Calculated properties

S1 Sn3 Te5 (R3); HSE06+D3(BJ) (remark: doubtful: it relaxed to a cell whose proportions differ from the given one's by over 8%); volume per atom: 28 Å^3/atom
Al1 Pt1 (Pnma); rMS-RPBEl; volume per atom: 15 Å^3/atom
hafnium germanate (I4_1/a), -1.2% [100] uniaxial strain; PET-OMat-S (machine-learned potential); volume per atom: 10 Å^3/atom; vs observed: unstrained HfGeO4 (I41/a): volume = 10.34 Å³/atom (diffraction)
Al5 As1 Sb4 (I-4m2); DFT-PBEsol; volume per atom: 28 Å^3/atom